{"compound": "ordered W0.5Mo0.5SSe", "space_group": "Pm", "system": "(001) in-plane biaxial strain of +2%", "method": "GFN1-xTB (tight binding)", "remark": "doubtful: it relaxed to a cell whose proportions differ from the given one's by over 8%", "volume per atom [A^3/atom]": 19}
{"compound": "TiIrCo2", "space_group": "P4/mmm", "method": "DFT (r2SCAN)", "remark": "without LO-TO splitting", "maximum zone-center phonon frequency (no LO-TO splitting) [cm⁻¹]": 267}
{"compound": "fluorite CdF2", "space_group": "Fm-3m", "system": "on the lattice of CaF2", "method": "DFT (r2SCAN)", "min. optical phonon freq. at Γ (imag. as negative) [cm⁻¹]": 205.6, "one-third of the trace of the high-frequency dielectric tensor": 2.646, "orientationally averaged refractive index in the long-wavelength limit": 1.627, "refractive index difference ne − no": 0.000, "experimental value": "unstrained CdF2 (Fm-3m): electronic permittivity = 2.4, refractive index = 1.56 (at 589 nm, 298 K)"}
{"compound": "Bi2FeGaO6", "space_group": "R3", "method": "DFT (r2SCAN)", "remark": "doubtful: it includes the strain energy of another functional's geometry", "formation energy per atom [eV/atom]": -1.6}
{"compound": "Al4CoNi3", "space_group": "R-3m", "system": "(0001) in-plane biaxial strain of +3%", "method": "EAM (force field)", "energy difference ΔE with respect to the unstrained lattice [meV/atom]": 21.74, "⟨σ∥⟩ (tension positive) [GPa]": 9.689}
{"compound": "Tl2Co2Si2O7", "space_group": "Ama2", "method": "PBE+U", "maximum spin magnetic moment on a single atom [Bohr magnetons]": 2.700}
{"compound": "K2NiO2", "space_group": "I4/mmm", "system": "(001) in-plane biaxial strain of -3%", "method": "PBE+U", "maximum spin magnetic moment on a single atom [Bohr magnetons]": 1.593, "energy difference ΔE with respect to the unstrained lattice [meV/atom]": 6.661, "⟨σ∥⟩ (tension positive) [GPa]": -1.813}
{"compound": "pre-perovskite PTO", "space_group": "I4/m", "system": "(110) in-plane biaxial strain of +1%", "method": "DFT-PBEsol", "volume per atom [A^3/atom]": 15, "experimental value": "unstrained PbTiO3 (I4/m): volume = 14.65 Å³/atom (293 K, diffraction)"}
{"compound": "cubic BAs", "space_group": "F-43m", "method": "DFT-PBEsol", "volume per atom [A^3/atom]": 14, "experimental value": "volume = 13.63 Å³/atom (diffraction)"}
{"compound": "ordered Sc0.5Ga0.5N", "space_group": "R3m", "method": "DFT (r2SCAN)", "formation energy per atom [eV/atom]": -1.2}
{"compound": "ordered AlAs0.5Sb0.5", "space_group": "Pmn21", "method": "DFT-PBEsol", "remark": "doubtful", "volume per atom [A^3/atom]": 26}
{"compound": "CaHfO2S", "space_group": "P4/mmm", "system": "P = 3 GPa", "method": "DFT (LDA)", "B0 [GPa]": 156}
{"compound": "bcc tin", "method": "optB88-vdW", "remark": "doubtful", "E − E(Pm-3m) [meV/atom]": 28.84}
{"compound": "strontium zirconium selenide", "space_group": "P63/mmc", "system": "P = 0.5 GPa", "method": "RPBE", "theoretical band gap Eg [eV]": 0.0}
{"compound": "tungsten disulphide", "space_group": "P63/mmc", "system": "at the lattice parameters of WSe2", "method": "rev-vdW-DF2", "theoretical band gap Eg [eV]": 0.6, "experimental value": "unstrained WS2 (P63/mmc): band gap = 1.3 eV (approximate)"}
{"compound": "O3SeZr2", "space_group": "Pmm2", "method": "HSE06@PBE", "theoretical band gap Eg [eV]": 2.5}